DFT results

[optB86b-vdW] Re₂O₇ [P2₁2₁2₁]: theoretical least direct gap = 2.77 eV
[G0W0 from PBE] BaZnOS [Cmcm], structure from r2SCAN relaxation: theoretical least direct gap = 3.89 eV
[HSEsol] zinc-blende BAs: theoretical least direct gap = 4.11 eV [measured: smallest direct gap 4.12 eV (zinc blende, 300 K, spectroscopic ellipsometry)]
[r2SCANh] Ag₈SnSe₆ [Pmn2₁] (remark: it relaxed far from the starting structure): theoretical least direct gap = 0.85 eV [measured: band gap 0.82 eV]
[B3LYP] Sr2PbO4-type Cd₂SnO₄, structure from r2SCAN relaxation: theoretical least direct gap = 2.41 eV
[LC-ωPBE] monazite-type SrCrO₄, structure from r2SCAN relaxation: theoretical least direct gap = 9.85 eV
[HSE06+D3] PrLuSe₃ [Cmcm] (remark: 4f levels left out): theoretical least direct gap = 1.52 eV
[PBE+D3] CsSc(SeO₃)₂ [Pnma]: theoretical least direct gap = 4.28 eV [measured: optical gap 5.2 eV (298 K, UV-vis diffuse reflectance)]
[HSE06+D3] marcasite-type RuSb2 [Pnnm]: theoretical least direct gap = 0.95 eV [measured: smallest direct gap 0.79 eV (orthorhombic marcasite-type, single crystal, along c, infrared reflectivity)]
[revTPSS] Tl₂TeBr₆ [P4/mnc]: theoretical least direct gap = 2.40 eV [measured: optical gap 2.06 eV (optical)]
[LAK] Y₃Sc₂Al₃O₁₂ garnet: theoretical least direct gap = 4.97 eV [measured: band gap 6.0 eV (garnet, 298 K)]
[HSEsol] calciotantite (CaTa₄O₁₁): theoretical least direct gap = 5.23 eV [measured: band gap 4.5 eV (optical transmission)]